Simulation summary

Task: estimate the mBEEF result for HfRu3B [Pm-3m].
Answer: density of electronic states g(E) within roughly 0.2 eV on either side of the Fermi level 0.382 states/eV per atom

Q: What does WC give for FeGa$_{2}$Te$_{4}$ [P-42m] (-1.2% uniaxial strain along [001]) (remark: not the ground state)?
A: The density of electronic states g(E) within roughly 0.2 eV on either side of the Fermi level is 0.346 states/eV per atom, the spin polarization near the Fermi level is -75.24 % and the maximum local spin moment is 3.052 μB.

Task: estimate the PBEsol result for Pt$_{8}$NiPd [P4/m] (+1.6% biaxial strain in the (001) plane, other dimensions held).
Answer: density of electronic states g(E) within roughly 0.2 eV on either side of the Fermi level 1.749 states/eV per atom, spin polarization near the Fermi level -17.59 %, maximum local spin moment 0.746 μB, strain energy per atom 12.83 meV per atom and mean in-plane stress σ$_{∥}$ (positive = tensile) 8.317 GPa

Task: estimate the WC result for Mo4W3Al [Pmmm].
Answer: density of electronic states g(E) within roughly 0.2 eV on either side of the Fermi level 0.787 states/eV per atom

Task: estimate the LDA result for NbSi [Pnma].
Answer: density of electronic states g(E) within roughly 0.2 eV on either side of the Fermi level 0.573 states/eV per atom

Task: estimate the r²SCAN result for TaRuRhNi [Pmmm].
Answer: density of electronic states g(E) within roughly 0.2 eV on either side of the Fermi level 0.775 states/eV per atom, average Fermi velocity 3.639 10⁵ m/s, polarization-averaged intraband plasma energy 5.061 eV and product of resistivity and electron mean free path, averaged over directions 9.194 10⁻¹⁶ Ω m²

Q: What does r²SCAN give for In$_{3}$NbTe$_{2}$ [I4/mmm]?
A: The density of electronic states g(E) within roughly 0.2 eV on either side of the Fermi level is 0.904 states/eV per atom.

Task: estimate the vdW-DF-cx result for Ta2Co [I4/mcm] (remark: doubtful: the average over energy may be far from the value at the Fermi level itself, and can even change the other way).
Answer: density of electronic states g(E) within roughly 0.2 eV on either side of the Fermi level 0.851 states/eV per atom

Q: What does BEEF-vdW give for Ti$_{5}$Ir [P4/mmm]?
A: The density of electronic states g(E) within roughly 0.2 eV on either side of the Fermi level is 1.296 states/eV per atom.

Task: estimate the r²SCAN result for Mo$_{6}$PtCu [Pm-3].
Answer: density of electronic states g(E) within roughly 0.2 eV on either side of the Fermi level 0.825 states/eV per atom

Task: estimate the HSE06 result for HfZrRu$_{2}$Sb$_{2}$ [P-4m2] (+2.4% uniaxial strain along [110], other dimensions held).
Answer: density of electronic states g(E) within roughly 0.2 eV on either side of the Fermi level 1.029 states/eV per atom, strain energy per atom 8.121 meV per atom and σ$_{uniaxial}$ (tensile > 0) 5.206 GPa

Task: estimate the r²SCAN result for ScZrSnC [P-6m2].
Answer: density of electronic states g(E) within roughly 0.2 eV on either side of the Fermi level 0.317 states/eV per atom

Experimentally, unstrained V2O3 (R-3c) has an ordered moment of 1.2 μB (for V).
Q: What does MGGAC give for karelianite (V$_{2}$O$_{3}$) (-2% biaxial strain in the (10-10) plane)?
A: The density of electronic states g(E) within roughly 0.2 eV on either side of the Fermi level is 0.362 states/eV per atom, the spin polarization near the Fermi level is 99.12 % and the maximum local spin moment is 1.888 μB.

Task: estimate the rSCAN result for Ru$_{3}$As$_{2}$ [P-3m1] (on the lattice of Ru3P2).
Answer: density of electronic states g(E) within roughly 0.2 eV on either side of the Fermi level 0.466 states/eV per atom

Task: estimate the LDA result for BaPdP [P63/mmc] (on the lattice of BaCuP).
Answer: density of electronic states g(E) within roughly 0.2 eV on either side of the Fermi level 0.602 states/eV per atom

Q: What does PBEsol give for Sr2IrPtIn4 [Amm2]?
A: The density of electronic states g(E) within roughly 0.2 eV on either side of the Fermi level is 0.438 states/eV per atom, the G$_{VRH}$ is 30.57 GPa, the E$_{Hill}$ is 78.98 GPa, the Hill-averaged Poisson ratio is 0.292, the speed of sound (longitudinal, polycrystalline) is 3.404 km s⁻¹ and the speed of sound (shear waves, polycrystal) is 1.846 km s⁻¹.

Q: What does r²SCAN give for V$_{3}$PtB$_{4}$ [Pmmm]?
A: The density of electronic states g(E) within roughly 0.2 eV on either side of the Fermi level is 0.750 states/eV per atom.

As measured, unstrained Pd (Fm-3m) has a plasma energy of 6.5 eV (crystalline, Drude range up to 0.16 eV, damping 0.16 eV, optical), a plasma energy of 5.5 eV and a plasma energy of 5.46 eV (Drude fit by eye to infrared optical constants).
Q: What does PBEsol give for face-centered cubic Pd (+1.5% biaxial strain in the (111) plane, other dimensions held)?
A: The density of electronic states g(E) within roughly 0.2 eV on either side of the Fermi level is 2.270 states/eV per atom, the average Fermi velocity is 2.882 10⁵ m/s, the polarization-averaged intraband plasma energy is 7.261 eV, the bare in-plane plasma frequency ω$_{p}$,ab is 7.165 eV, the bare c-axis plasma frequency ω$_{p}$,c is 7.449 eV and the product of resistivity and electron mean free path, averaged over directions is 4.092 10⁻¹⁶ Ω m².

Q: What does WC give for Fe$_{2}$Co$_{3}$Ni [C2/m]?
A: The density of electronic states g(E) within roughly 0.2 eV on either side of the Fermi level is 0.852 states/eV per atom, the spin polarization near the Fermi level is -62.60 % and the maximum local spin moment is 2.576 μB.

Q: What does r²SCAN give for PtAg$_{5}$ [Cmmm]?
A: The density of electronic states g(E) within roughly 0.2 eV on either side of the Fermi level is 0.250 states/eV per atom.

Task: estimate the LDA result for Mo$_{3}$As [Pm-3n] (remark: doubtful).
Answer: density of electronic states g(E) within roughly 0.2 eV on either side of the Fermi level 0.640 states/eV per atom

Task: estimate the r²SCAN result for V$_{3}$NbN$_{4}$ [I4/mmm].
Answer: density of electronic states g(E) within roughly 0.2 eV on either side of the Fermi level 0.785 states/eV per atom

Q: What does HSE06 give for IrRhZnSi [F-43m]?
A: The density of electronic states g(E) within roughly 0.2 eV on either side of the Fermi level is 0.291 states/eV per atom, the average Fermi velocity is 5.359 10⁵ m/s, the G$_{VRH}$ is 63.44 GPa, the E$_{Hill}$ is 175.6 GPa, the elastic stiffness constant C$_{11}$ is 323.2 GPa and the elastic stiffness constant C$_{12}$ is 217.6 GPa.

Q: What does LDA give for 1T-TaS$_{2}$ (+3.6% uniaxial strain along [11-20], other dimensions held)?
A: The density of electronic states g(E) within roughly 0.2 eV on either side of the Fermi level is 0.575 states/eV per atom and the average Fermi velocity is 4.803 10⁵ m/s.

Q: What does LDA give for AlB$_{3}$As$_{4}$ [R3m]?
A: The density of electronic states g(E) within roughly 0.2 eV on either side of the Fermi level is 0.063 states/eV per atom.

Q: What does MS1 give for TaCuGe2 [P4/mmm]?
A: The density of electronic states g(E) within roughly 0.2 eV on either side of the Fermi level is 0.509 states/eV per atom and the average Fermi velocity is 6.012 10⁵ m/s.

Task: estimate the HSEsol result for AlB3P2As2 [P3m1].
Answer: density of electronic states g(E) within roughly 0.2 eV on either side of the Fermi level 0.087 states/eV per atom, G$_{VRH}$ 89.95 GPa, E$_{Hill}$ 218.6 GPa, elastic stiffness constant C$_{11}$ 242.4 GPa, elastic stiffness constant C$_{12}$ 65.12 GPa and elastic stiffness constant C$_{13}$ 46.18 GPa

Task: estimate the PBEsol result for ordered Si$_{2.5}$Ge$_{1.5}$C [R3m] (at 8 GPa).
Answer: density of electronic states g(E) within roughly 0.2 eV on either side of the Fermi level 0.206 states/eV per atom

Task: estimate the r2SCAN+SOC result for Pt$_{3}$Ag$_{2}$Cu [P-3m1].
Answer: density of electronic states g(E) within roughly 0.2 eV on either side of the Fermi level 0.408 states/eV per atom

Task: estimate the r2SCAN+SOC result for Cs$_{2}$ZnF$_{5}$ [P4/mmm] (+2% biaxial strain in the (001) plane, other dimensions held) (remark: doubtful: the average over energy may be far from the value at the Fermi level itself, and can even change the other way).
Answer: density of electronic states g(E) within roughly 0.2 eV on either side of the Fermi level 0.879 states/eV per atom

Q: What does AM05 give for AlLa [Pm-3m]?
A: The density of electronic states g(E) within roughly 0.2 eV on either side of the Fermi level is 0.418 states/eV per atom, the average Fermi velocity is 4.227 10⁵ m/s, the polarization-averaged intraband plasma energy is 3.080 eV and the product of resistivity and electron mean free path, averaged over directions is 33.40 10⁻¹⁶ Ω m².

Task: estimate the rVV10 result for WCu2Br6 [#148] (remark: doubtful).
Answer: density of electronic states g(E) within roughly 0.2 eV on either side of the Fermi level 0.461 states/eV per atom and maximum local spin moment 1.493 μB